[PBEsol] MnS2 in Pa-3, on the lattice of MnSe2: mean distance to the nearest neighbour = 2.390 Å, mean distance from the S site to its 4 nearest neighbours = 2.454 Å
[r2SCAN+D3(BJ)] stannic sulfide (SnS₂), sheet, uniaxially strained by +2% along a shortest lattice vector: lowest optical phonon at the zone centre (negative if imaginary) = 197.0 cm⁻¹
[BLYP] potassium lanthanum titanium oxide KLaTi₂O₆ in P4/mmm, tetragonal, P4/mmm ordering, 33% unlike pairs: volume = 12.6 Å³ per atom
[PBEsol] ordered MoS₀.₅Se₁.₅, sheet: lattice constant a = 3.234 Å, lattice constant b = 5.598 Å, mean distance to the nearest neighbour = 2.452 Å, height between the outermost atoms = 3.378 Å, shortest distance from S to its first shell of neighbours = 2.389 Å, longest distance from S to its first shell of neighbours = 2.395 Å
[PBE+U] SrFe3O4 in R-3c: lattice constant a = 8.360 Å, lattice constant c = 10.22 Å
[rev-vdW-DF2] WSe3 in P-421m (remark: doubtful): formation energy = 0.09 eV per atom
[r2SCAN+rVV10] RuNiSi4 in R-3m: calculated band gap = 0.00 eV
[GFN1-xTB (tight binding)] ordered Sn₀.₆₂₅Si₀.₃₇₅ in P3m1, trigonal, biaxially strained by -1.5% in the (0001) plane: volume = 28.6 Å³ per atom
[PBEsol] CaZrPt₂Pb intermetallic in Cmmm, orthorhombic, at 2 GPa: lattice constant a = 10.52 Å, lattice constant b = 11.21 Å, lattice constant c = 3.450 Å, density = 11.90 g/cm³, mean distance to the nearest neighbour = 2.802 Å, mean distance from the Pt site to its 9 nearest neighbours = 2.883 Å
[PBE] cobalt monoboride (CoB) in Pnma, orthorhombic, at 10 GPa: volume = 7.6 Å³ per atom; vs measured: CoB (Pnma) at ambient pressure: volume = 7.86 Å³/atom (diffraction)
[PET-MAD-S 1.6 (machine-learned potential)] InBNAs in R3m, rhombohedral (remark: without LO-TO splitting): highest zone-center phonon = 925 cm⁻¹
[MACE-MPA-0 (machine-learned potential)] YGe₂TaO₆ in Fm3̄m, cubic: formation energy = -2.01 eV per atom
[PBE] chromium tungsten oxide CrWO₂ in P6̄, hexagonal: density = 10.06 g/cm³, mean distance to the nearest neighbour = 2.041 Å, lattice constant a = 4.851 Å, lattice constant c = 6.511 Å, mean distance from the Cr site to its first shell of neighbours = 2.100 Å
[LDA] Sn₂CGe in P6̄m2, hexagonal (remark: doubtful: it includes the strain energy of another functional's geometry): formation energy = 1.19 eV per atom
[PBEsol] MnFeSSe, sheet (remark: doubtful): density of states within about 0.2 eV of the Fermi level = 0.521 states/eV per atom, spin polarisation near the Fermi level = -19.00 %, largest spin moment on one atom = 2.336 μB
[PBE] Nb₂VFe₉ intermetallic in P6₃mc, hexagonal: magnetic moment = 1.08 μB per atom
[PBE] barium lithium selenide BaLi₂Se₂ in I4/mmm, tetragonal: hole mass (harmonic mean over directions) = 0.577 m_e
[r2SCAN] ordered Nb₀.₂₅Ta₀.₇₅Si in Pmmm, orthorhombic, at 10 GPa: longest distance from Ta to its first shell of neighbours = 3.092 Å, change in volume = -5.145 %
[PET-OMat-S (machine-learned potential)] Ru4Ge3C in R3 (remark: without LO-TO splitting): highest zone-center phonon = 566 cm⁻¹
[PBE] indium lead phosphide In₂PbP₂ in Cmcm, orthorhombic, -1.6% uniaxial deformation along [100]: volume = 26.1 Å³ per atom
[HSE06@PBE] orthorhombic zinc silicon nitride: calculated band gap = 4.87 eV
[PBE] Hf3V3Al6C10 in P-3m1, -0.75% biaxial strain in the (0001) plane: density of states within about 0.4 eV of the Fermi level = 0.224 states/eV per atom
[r2SCAN+rVV10] black arsenic, at 2 GPa: density of states within about 0.4 eV of the Fermi level = 0.107 states/eV per atom
[PBE] ordered BaZr₀.₅Ti₀.₅O₃ in Fm3̄m, cubic: mean electronic relative permittivity = 5.637, long-wavelength refractive index (mean over directions) = 2.374, birefringence (extraordinary less ordinary index) = 0.000
[WC] NaPb₅ intermetallic in P4̄2₁m, tetragonal, in the NaSn₅ lattice: density of states within about 0.4 eV of the Fermi level = 0.470 states/eV per atom
[LAK] scotlandite (lead sulphite), biaxially strained by +0.75% in the (010) plane: calculated smallest direct gap = 3.974 eV
[PBEsol] Li₃Te₄TaO₁₂ in P1, triclinic: calculated smallest direct gap = 3.114 eV
[PBEsol] titanium scandium aluminum oxide TiScAl₂O₆ in R3, rhombohedral: density of states within about 0.2 eV of the Fermi level = 0.513 states/eV per atom, spin polarisation near the Fermi level = 99.99 %, largest spin moment on one atom = 0.639 μB
[PBE0@PBE] Al5C3N in P63/mmc, +1% uniaxial strain along [0001]: calculated smallest direct gap = 3.831 eV
[AM05] lead zirconium titanium oxide Pb₃ZrTi₂O₉ in P4/mmm, tetragonal: electron effective mass = 0.74 electron masses
[LAK] ordered PtS₀.₅SeTe₀.₅ in P3m1, trigonal: calculated band gap = 0.00 eV
[PBE+U] beryllium cobalt iron oxide Be₃CoFe₈O₁₆ in P4̄m2, tetragonal: magnetic moment = 1.32 μB per atom